Computed values

ScVNi6 (P6_3/mmc) was studied in DFT (r2SCAN), where its V/N equals 11.6 A^3/atom.

Within r²SCAN+rVV10, Cs4Ge2ICl7 (Cm) is found to have a V/N of 36.2 A^3/atom.

LiPbSb (P4_2/mmc) was studied in DFT (r2SCAN), where its V/N equals 25.7 A^3/atom.

ScNb2Al (Fm-3m) was studied in r²SCAN+rVV10, where its V/N equals 18.5 A^3/atom.

Within rev-vdW-DF2, KAs4O6Br (P6/mmm) is found to have a V/N of 18.1 A^3/atom. In experiments on KAs4O6Br (P6/mmm), the volume is 17.86 Å³/atom (diffraction).

anti-Ruddlesden–Popper Ca4As2O (I4/mmm) was studied in DFT (r2SCAN), where its V/N equals 22.6 A^3/atom.

Within DFT (r2SCAN), SrHg3Bi (P1) is found to have a V/N of 29.8 A^3/atom.

Hg2PI (I-42d) was studied in r²SCAN+rVV10, where its V/N equals 32.1 A^3/atom.

Within DFT (r2SCAN), Tl2Sr2(CO3)3 (I213) is found to have a V/N of 14.8 A^3/atom.

LiYCl4 (I4_1/a) was studied in r²SCAN+D4, where its V/N equals 22.3 A^3/atom.

Within DFT (r2SCAN), RbHg(CO3)F (P-6) is found to have a V/N of 16.0 A^3/atom.

Zr2SnB (P6_3/mmc) was studied in DFT (r2SCAN), where its V/N equals 19.4 A^3/atom.

Within DFT (r2SCAN), Sr2Pt4As3 (I-4m2) is found to have a V/N of 20.7 A^3/atom.

Within rev-vdW-DF2, PbGeO3 (R-3) is found to have a V/N of 15.6 A^3/atom. Experiment gives PbGeO3 (P2/c) a volume of 15.95 Å³/atom (diffraction).

KP2N3F2 (Pmn2_1) was studied in DFT (r2SCAN), where its V/N equals 13.2 A^3/atom.

Within DFT (r2SCAN), InThTe (P4/nmm) is found to have a V/N of 29.8 A^3/atom.